rhombohedral GeSi₃ in R3m, (112̄0) face, H-capped slab of thickness 3.9 Å by r2SCAN -> electron affinity (EA) 2.81 eV
BiSbTe₃, isolated sheet by PBEsol -> electron affinity (EA) 4.36 eV
orthorhombic CCsNS in Pnma, (100) face, 7.9 Å thick film by PBEsol -> electron affinity (EA) 1.29 eV
rhombohedral CdS₂Zn in R3m, (112̄0) face, 8.0 Å thick film by PW91+U -> electron affinity (EA) 4.12 eV
tetradymite-type Sb₂SeTe₂ in R3̄m, isolated sheet, number of layers: 3 by HSE06 -> electron affinity (EA) 4.39 eV
MgO₂Zn, (110)-oriented film, ≈8-Å-thick layer, film plane {100} in the underlying cubic frame, outermost Zn exchanged for Ge by PBEsol -> electron affinity (EA) 2.44 eV
wurtzite GaN in P63mc, (10-10) surface, 11.2 Å film by PBE -> electron affinity (EA) 4.20 eV; vs measured: electron affinity 4.06 eV ((10-10) face, scanning tunnelling spectroscopy in vacuum)
3R-AgInO₂, (112̄0) face, 9.9 Å thick film by HSE06@PBE -> electron affinity (EA) 4.51 eV
CdMnCl4 in P2/m, sheet, 2 layers by rev-vdW-DF2 -> electron affinity (EA) 4.70 eV
rhombohedral Cd₃Hg₂S₄Se in R3m, (112̄0) face, 4.2 Å thick film by PBEsol+D3 -> electron affinity (EA) 3.76 eV
tetragonal HfO₆Sr₂Zr in I4/m, (100) face, 11.6 Å thick film by PBE -> electron affinity (EA) 2.10 eV
GeSnO4 in Cmmm, (100) surface, 13.1 Å film by HSE06@PBE -> electron affinity (EA) 7.22 eV
orthorhombic AlNbO₄ in Pnc2, (010) face, 11.5 Å thick film by r2SCAN -> electron affinity (EA) 4.16 eV
tetragonal Al₂GaInN₄ in I4̄, (100) face, 9.1 Å thick film by HSEsol -> electron affinity (EA) 4.18 eV
ZnSiN2 in R3m, (11-20) surface, 9.2 Å film by PBE -> electron affinity (EA) 4.28 eV
monoclinic SeTe₈ in C2, (100) face, 11.1 Å thick film by PBE -> electron affinity (EA) 4.15 eV
HgTiN2 in P3m1, (11-20) surface, 5.1 Å film by AM05 -> electron affinity (EA) 2.74 eV
tetragonal BiClO, isolated sheet, number of layers: 2 by HSE06@PBE -> electron affinity (EA) 4.54 eV
rhombohedral AlGaO₃ in R3c, (112̄0) face, 9.8 Å thick film by vdW-DF -> electron affinity (EA) 4.86 eV
Sb2SSeTe, neutral Te vacancy (3-fold site) in a sheet, 20-atom cell by MS2 (remark: doubtful) -> electron affinity (EA) 4.56 eV
2H-S₂Sn, isolated sheet, number of layers: 4 by PBEsol+D3(BJ) -> electron affinity (EA) 5.18 eV; vs measured: S2Sn (P-3m1): electron affinity 4.2 eV
In5P2As2Sb in Imm2, (100) surface, 6.6 Å film by PBE+D3(BJ) -> electron affinity (EA) 4.32 eV
rutile-type F₂Zn, (110) face, 6.8 Å thick film by r2SCAN -> electron affinity (EA) 4.70 eV
monoclinic Hf₂Se₆Zr in C2/m, isolated sheet, number of layers: 2 by vdW-DF-cx -> electron affinity (EA) 5.24 eV